{"compound": "KBO2", "space_group": "C2/m", "method": "AFQMC", "cohesive energy [eV/atom]": 5.540}
{"compound": "ScNbO4", "space_group": "C2/m", "method": "MS-PBEl", "hole mass (harmonic mean over directions) [m_e]": 6.050}
{"compound": "TiSeTe", "space_group": "P-3m1", "method": "rVV10", "remark": "without LO-TO splitting", "top optical phonon [cm⁻¹]": 277}
{"compound": "CaBi", "space_group": "P63/mmc", "method": "WC", "density of states within about 0.4 eV of the Fermi level [states/eV per atom]": 0.339}
{"compound": "Ca2LiO2Br", "space_group": "R-3m", "method": "SevenNet-0 (machine-learned potential)", "elastic constant C44 [GPa]": 9.15, "Poisson's ratio (Hill average)": 0.355, "longitudinal speed of sound in a polycrystal [km/s]": 5.513, "transverse speed of sound in a polycrystal [km/s]": 2.617, "elastic Debye temperature [K]": 325.9}
{"compound": "HfZr3O8", "space_group": "Pmm2", "method": "DFT (PBEsol)", "volume [Å³ per atom]": 20.9}
{"compound": "Sc2ZrIn", "space_group": "P4/mmm", "method": "hybrid DFT (HSE06)", "density of states within about 0.2 eV of the Fermi level [states/eV per atom]": 0.677, "mean Fermi velocity [10⁵ m/s]": 3.952, "shear modulus (Hill average) [GPa]": 46.57, "Young's modulus (Hill average) [GPa]": 116.1, "elastic constant C11 [GPa]": 140.1, "elastic constant C12 [GPa]": 27.62}
{"compound": "BiScO2S", "space_group": "P4mm", "method": "DFT (r2SCAN)", "volume [Å³ per atom]": 17.7}
{"compound": "Na2Hf2O5", "space_group": "C2/m", "method": "MACE-MPA-0 (machine-learned potential)", "remark": "without LO-TO splitting", "top optical phonon [cm⁻¹]": 763}
{"compound": "Cd2Si2As3N", "space_group": "C2", "method": "PET-OMat-S (machine-learned potential)", "shear modulus (Hill average) [GPa]": 32.82, "Young's modulus (Hill average) [GPa]": 85.08, "highest zone-centre vibration of the computed cell [cm⁻¹]": 793.4, "energy of mixing from CdSiAs2 and CdSiN2 in the I-42d structure [meV/atom]": 90.15, "Poisson's ratio (Hill average)": 0.296, "longitudinal speed of sound in a polycrystal [km/s]": 4.694}
{"compound": "HfMoV4", "space_group": "F-43m", "method": "TM", "theoretical band gap [eV]": 0.00}
{"compound": "MoVN", "space_group": "P3m1", "method": "DFT (PBEsol)", "density of states within about 0.2 eV of the Fermi level [states/eV per atom]": 0.684, "mean Fermi velocity [10⁵ m/s]": 4.735, "Drude plasma energy (mean over directions) [eV]": 6.235, "Drude plasma energy (in the basal plane) [eV]": 5.938, "Drude plasma energy (along c) [eV]": 6.790, "resistivity times mean free path, ρλ (mean over directions) [10⁻¹⁶ Ω m²]": 6.533}
{"compound": "PtCu5", "space_group": "P-62m", "method": "EAM (force field)", "bulk modulus [GPa]": 144}
{"compound": "Ti6PdPt", "space_group": "Pm-3", "system": "+0.75% biaxial strain in the (110) plane", "method": "DFT (r2SCAN)", "density [g/cm³]": 7.625, "mean distance to the nearest neighbour [Å]": 2.570, "shortest distance from Pt to its first shell of neighbours [Å]": 2.780, "longest distance from Pt to its first shell of neighbours [Å]": 2.834, "strain normal to the (110) plane [%]": -0.868}
{"compound": "Mg2CdHgS2Se2", "space_group": "Pmm2", "method": "hybrid DFT (HSE06)", "highest zone-centre vibration of the computed cell [cm⁻¹]": 331.2, "energy of mixing from Cd3HgS2Se2 and Mg3HgS2Se2 in the Pmm2 structure [meV/atom]": 0.496}
{"compound": "Li2BaTiO4", "space_group": "I-42m", "system": "+1.5% uniaxial strain along [001]", "method": "DFT (r2SCAN)", "mean transverse strain [%]": -0.359}
{"compound": "Zr2Cu2GeSiSb2", "space_group": "P-4m2", "method": "DFT (PBEsol)", "remark": "without LO-TO splitting", "top optical phonon [cm⁻¹]": 292}
{"compound": "TiSiO4", "space_group": "P2/c", "method": "DFT (r2SCAN)", "shear modulus (Hill average) [GPa]": 140.5, "Young's modulus (Hill average) [GPa]": 360.1, "Poisson's ratio (Hill average)": 0.281, "longitudinal speed of sound in a polycrystal [km/s]": 10.32, "transverse speed of sound in a polycrystal [km/s]": 5.690}
{"compound": "Hf2SiO", "space_group": "P63/mmc", "system": "+1.5% biaxial strain in the (0001) plane", "method": "r²SCAN+SOC", "theoretical band gap [eV]": 0.00}
{"compound": "orthorhombic GdScO3", "system": "+3% uniaxial strain along [100], other dimensions held", "method": "hybrid DFT (HSE06)", "remark": "without LO-TO splitting", "top optical phonon [cm⁻¹]": 637, "experiment": "unstrained GdScO3 (Pnma): highest zone-centre phonon = 669 cm⁻¹ (single crystal, polarized Raman scattering at room temperature)"}
{"compound": "BaAgIBr2", "space_group": "C2/m", "method": "DFT (r2SCAN)", "mean electronic relative permittivity": 3.654, "long-wavelength refractive index (mean over directions)": 1.911}
{"compound": "KAuCdS2", "space_group": "P2/c", "method": "DSH+SOC", "theoretical smallest direct gap [eV]": 4.127}
{"compound": "Fe3Ni2", "space_group": "C2/m", "method": "PET-OMat-S (machine-learned potential)", "energy of formation [eV per atom]": 0.01}
{"compound": "LaTaN2O", "space_group": "Ima2", "method": "DSH+SOC", "theoretical smallest direct gap [eV]": 2.391, "experiment": "LaTaN2O (alloy, Imma): band gap = 2.0 eV (optical measurement)"}
{"compound": "SrCr2C2", "space_group": "I4/mmm", "method": "PET-OMat-S (machine-learned potential)", "lowest optical phonon at the zone centre (negative if imaginary) [cm⁻¹]": 29.43}
{"compound": "IrO2", "space_group": "P42/mnm", "system": "+3% uniaxial strain along [001], other dimensions held", "method": "hybrid DFT (HSE06)", "theoretical band gap [eV]": 0.00, "experiment": "unstrained IrO2 (rutile, P42/mnm): band gap = 0 eV (metallic, no gap)"}
{"compound": "BaZnInSn", "space_group": "R3m", "method": "DFT (r2SCAN)", "energy of formation [eV per atom]": -0.38}
{"compound": "BaAgSn", "space_group": "P-6m2", "method": "hybrid DFT (HSE06)", "theoretical band gap [eV]": 0.00}
{"compound": "Zn2ScPd2", "space_group": "C2/m", "method": "r²SCAN+SOC", "energy of formation [eV per atom]": -0.65}
{"compound": "MoNi2", "space_group": "Cmcm", "method": "hybrid DFT (HSE06)", "density of states within about 0.2 eV of the Fermi level [states/eV per atom]": 0.354}
{"compound": "Nb2CrMn", "space_group": "Fm-3m", "method": "DFT (PBEsol)", "bulk modulus [GPa]": 231}
{"compound": "IrPdNi2Ge2", "space_group": "P4mm", "method": "hybrid DFT (HSE06)", "density of states within about 0.2 eV of the Fermi level [states/eV per atom]": 0.267}